Computed values

Ba3O9ScTi2 (P-3m1, #164), Zr incorporated on the Ti sublattice, 1 in 4 | rMS-RPBEl | density of states within about 0.4 eV of the Fermi energy: 0.539 states/eV per atom | spin polarization near the Fermi level: -7.93 % | cell spin magnetic moment: 0.456 μ_B | maximum atom-resolved spin moment: 0.060 μ_B
CuMnZr2 (P4/mmm, #123), (110) surface, 6.8 Å film | DFT-PBEsol | density of states within about 0.2 eV of the Fermi energy: 0.978 states/eV per atom
Ni2AgCu5 (Pmm2), (110) surface, 10.4 Å film | GAM | density of states within about 0.2 eV of the Fermi energy: 0.529 states/eV per atom
MgPbS2 (R-3m, #166), (11-20) surface, 5.8 Å film | DFT-HSE06 | γ_surf: 0.66 J/m²
Zr2NbPd (P4/mmm), (110) surface, 4.7 Å film | DFT-PBEsol | γ_surf: 1.82 J/m²
InPdRhY (F-43m, #216), neutral Pd vacancy, 32-atom cell | HISS | density of states within about 0.4 eV of the Fermi energy: 0.477 states/eV per atom
CaMgCu (Pbcm), neutral Ca interstitial, 24-atom cell | DFT (LDA) | density of states within about 0.4 eV of the Fermi energy: 0.534 states/eV per atom
FHMg4N2 (Imma, #74) | DFT-r2SCAN | ΔHf: -1.31 eV per atom
Cu2MnS4Si (I-42m, #121), (100) surface, 13.2 Å film | HISS | VBM depth below vacuum: 7.32 eV
In3N7Sc2Y2 (R3m, #160), neutral Sc on the Y site (site 1 of 2), 42-atom cell, from the pure elements | DFT-PBEsol (remark: doubtful: it relaxed to a cell whose proportions differ from the given one's by over 8%) | energy of formation: -0.35 eV
CaFe4La3O12 (Pm, #6), neutral O vacancy (site 5 of 8), 40-atom cell | M06-SX | cell spin magnetic moment: 38 μ_B | maximum atom-resolved spin moment: 4.305 μ_B
TaRuAu (I4mm), Ga substituting for Au, 1 in 9 | DFT-r2SCAN | energy of substitution: -0.61 eV
Ta3NbMo2 (P4/mmm), (110) surface, 6.8 Å film | SG4 (remark: doubtful) | density of states within about 0.2 eV of the Fermi energy: 1.058 states/eV per atom
Ag2CdS4Si (Pmn21, #31), Mg incorporated on the Ag sublattice, 1 in 8 | DFT-HSE06 | theoretical width of the largest electronic gap close to EF: 2.060 eV | theoretical energy separation between the highest filled and lowest empty states: 0.000 eV [expt.: undoped Ag2CdS4Si (Pmn21): band gap 2.56 eV (powder, diffuse reflectance)]
As4MoV (Cm, #8), (010) surface, 9.8 Å film | DFT-HSE06 (remark: doubtful: it includes the strain energy of another functional's geometry) | γ_surf: 1.52 J/m²
ordered Rb0.5K0.5Ba2BiO5 (C2/m, #12) | DFT-PBEsol (remark: doubtful) | directional harmonic mean hole mass ⟨1/mh*⟩⁻¹: 1.812 mₑ